Computed values

[PET-OMAD-S (machine-learned potential)] CuInSn (F-43m): V/N = 21.0 Å³/atom
[PET-OMat-S+D3(BJ) (machine-learned potential)] Sn4SSe7 (Cm): V/N = 25.4 Å³/atom
[DFT-PBEsol] FePt (Pmma, #51): V/N = 13.4 Å³/atom [measured: FePt (P4/mmm): volume 13.80 Å³/atom (diffraction)]
[DFT (r2SCAN)] Li4Ba2AsP3 (Amm2): V/N = 20.7 Å³/atom